Computed values

| crystal | space group | case | theory | remark | result | experiment |
|---|---|---|---|---|---|---|
| La2SnS5 | Pbam, no. 55 | Zr at the La position, in the growth environment that most promotes this defect | r2SCAN with HSE06 band edges | further charges may be stable | formation energy (charge +1, Fermi level at VBM) 0.51 eV | - |
| bixbyite In2O3 | Ia-3, no. 206 | complex formed by Si at the In position and a native O interstitial | HSE | shallow levels aren't counted | upper limit of the stable charge-state range 3 e; lowest stable net charge -1 e | - |
| Ta3S2 | Aem2, no. 39 | - | r²SCAN | - | volume per atom 18 Å³ per atom | volume = 18.05 Å³/atom (diffraction) |
| Nb9PdAs7 | P-6, no. 174 | (10-10) slab, terminated by Nb (out of NbAs), with Nb beneath | r²SCAN | - | WF 3.7 eV | - |
| GeP | P-3m1 | - | r2SCAN+rVV10 | - | E_vac − E_CBM (monolayer) 4.52 eV; monolayer thickness between outermost atomic centers 4.51 Å; relaxation strain of the exfoliated layer -3.5 %; center-to-center distance between adjacent layers in the bulk 6.39 Å; nearest atom-pair distance across the interlayer gap 2.95 Å | - |
| wurtzite AlN | P6_3mc, no. 186 | complex formed by O at the N position and a native N interstitial | r²SCAN | the host may rearrange around O_N–N_i(+1) | E_b (energy released on pairing) for O_N¹⁺ + N_i⁰ -> (O_N–N_i)¹⁺ 0.30 eV | - |
| Sr2TiO3F2 | P4/nmm, no. 129 | O-site vacancy, 4f site at (0.75, 0.25, 0.29) | DD-RSH-CAM | further charges may be stable | (2+/1+) charge transition level above the VBM 3.86 eV; (2+/1+) charge transition level below the CBM 2.29 eV; (1+/0) charge transition level above the VBM 4.60 eV; (1+/0) charge transition level below the CBM 1.55 eV | - |
| cubic Sc2O3 | Ia-3, no. 206 | O-site vacancy | r2SCAN with HSE06 band edges | - | (2+/1+) charge transition level above the VBM 3.25 eV; (2+/1+) charge transition level below the CBM 2.44 eV; (1+/0) charge transition level above the VBM 4.10 eV; (1+/0) charge transition level below the CBM 1.60 eV; (0/1−) charge transition level above the VBM 5.21 eV; (0/1−) charge transition level below the CBM 0.49 eV | - |
| NbSe2Cl2 | P-1, no. 2 | interstitial H atom, in the growth environment that most promotes this defect | r2SCAN+rVV10 with HSE06 band edges | - | formation energy with the Fermi level at midgap 1.46 eV | - |
| Ta5Ge0.75Ga2.25 | I4/mcm | random alloy | r²SCAN | - | volume per atom 17 Å³ per atom | - |
| NaNdTiO4 | P4/nmm | Mg on Nd's site, in the growth that favours it most | r2SCAN with HSE06 band edges | further charges may be stable; The perfect crystal gains by a distortion that a defect or a carrier set off in another calculation, so it is probably unstable at 0 K, and these numbers are for the undistorted form | formation energy (charge 0, Fermi level at VBM) 2.59 eV; formation energy (charge -1, Fermi level at VBM) 3.89 eV | - |
| cubic FeSe2 | - | F at the Se position, in the growth environment that most promotes this defect | r2SCAN with HSE06 band edges | - | formation energy with the Fermi level at midgap 2.00 eV | - |
| Ca3PI3 | I4132 | (110) surface, ending in half a plane of Ca2I4 over PI3, from the bulk band edges | HSE | - | CBM depth below vacuum 2.7 eV | - |
| wurtzite GaN | P63mc | In on Ga's site next to Mn on Ga's site | HSE | shallow levels aren't counted | upper limit of the stable charge-state range 2 e; lowest stable net charge -1 e | - |
| Li2ZnSiO4 | P2_1/c, no. 14 | (10-2) slab, Li-terminated, with O beneath, from the bulk band edges | HSE | - | ionization potential 7.0 eV | - |
| CsTaB2O6 | Pmn2_1, no. 31 | N at the O position, Wyckoff position 2a (0, 0.48, 0.74) | r2SCAN with HSE06 band edges | - | unpaired-electron count n_unp at a net charge of +1 0.00; unpaired-electron count n_unp at a net charge of 0 1; unpaired-electron count n_unp at a net charge of -1 0.00 | - |
| BaBAsO5 | P3_121, no. 152 | (10-10) slab, O-terminated, with O and BaAs beneath, from the bulk band edges | HSE | - | CBM depth below vacuum 2.3 eV | - |
| LaAlO3 | R-3c, no. 167 | migration of the Ni interstitial, rhombohedral, singly positive, unpaired electrons: 1 | r²SCAN | - | ΔE_m for 3D migration 2.03 eV | - |
| HfTiN | Cmmm, no. 65 | (110) slab, terminated by a half layer of N, with Hf beneath | r²SCAN | - | change in distance of the outermost N atoms from the slab midplane on relaxation -0.34 Å | - |
| TiO2 | P4_2/mnm, no. 136 | vacancy-assisted diffusion of substitutional Ge on Ti sites, rutile, net charge -4 | HSE | - | E_mig along [0 0 1] 1.62 eV; energy of the highest saddle point for an impurity jump 1.58 eV | - |
| FeRh4Ge2 | R-3m, no. 166 | (01-12) slab, terminated by a half layer of Fe, with 2 Rh beneath | r²SCAN | - | change in distance of the outermost Fe atoms from the slab midplane on relaxation -0.08 Å | - |
| Ca2Sb2S5 | P2_1/c, no. 14 | interstitial H atom, in the growth environment that most promotes this defect | r2SCAN+rVV10 with HSE06 band edges | - | formation energy (charge +1, Fermi level at VBM) 0.38 eV; formation energy (charge -1, Fermi level at VBM) 2.76 eV | - |
| C12H8Cl2FeN4 | P2_1/c, no. 14 | (010) slab, N-terminated, with H, CH, N and C beneath and, on the other side, Cl-terminated, with Fe beneath | r2SCAN+rVV10 | - | γ_avg 0.30 J m⁻²; empty surface state depth below E_C 0.13 eV; average tensile surface stress (τ_11 + τ_22)/2 0.1 N/m | - |
| B6P | R-3m, no. 166 | Si at the P position, in the growth environment that most promotes this defect | r2SCAN with HSE06 band edges | further charges may be stable | formation energy with the Fermi level at midgap -0.24 eV | - |
| BaSi6ON8 | Imm2, no. 44 | O-site vacancy | r2SCAN with HSE06 band edges | further charges may be stable | unpaired-electron count n_unp at a net charge of 0 0.00; unpaired-electron count n_unp at a net charge of -1 1; unpaired-electron count n_unp at a net charge of -2 0.00 | - |
| w-BN | P6_3mc, no. 186 | O at the N position | DD-RSH-CAM | - | (1+/1−) charge transition level above the VBM 5.70 eV; (1+/1−) charge transition level below the CBM 1.67 eV | - |
| β-Ga2O3 | C2/m | vacancy of Ga next to a vacancy of O | HSE | v_Ga–v_O can rearrange into a lower defect; v_Ga can rearrange into a lower defect | E_b (energy released on pairing) for E_F at the CBM 0.68 eV; E_b (energy released on pairing) for neutral defects 5.30 eV | - |
| LiCaGaN2 | P2_1/c, no. 14 | (010) slab, CaGaN-terminated, with LiN beneath | r²SCAN | - | surface formation energy 1.4 J m⁻² | - |
| wurtzite ZnO | P63mc | Mg on Zn's site next to Sn on Zn's site | HSE | - | E_b (energy released on pairing) for Mg_Zn⁰ + Sn_Zn²⁺ -> (Mg_Zn–Sn_Zn)²⁺ -0.01 eV; E_b (energy released on pairing) for Mg_Zn⁰ + Sn_Zn¹⁺ -> (Mg_Zn–Sn_Zn)¹⁺ -0.02 eV | - |
| CaV2O6 | C2/m, no. 12 | (20-1) slab, O-terminated, with V beneath, from the bulk band edges | HSE | - | CBM depth below vacuum 5.2 eV | - |
| Ca2MnAl2Si3O12(OH) | P2_1/m, no. 11 | (001) slab, terminated by a half layer of Al, with CaO beneath, from the bulk band edges | r2SCAN+U | - | CBM depth below vacuum 3.9 eV | - |
| NdP5 | P2_1/m, no. 11 | (010) slab, NdP-terminated, with P beneath, from the bulk band edges | r²SCAN | 4f levels left out | ionization potential 4.2 eV | - |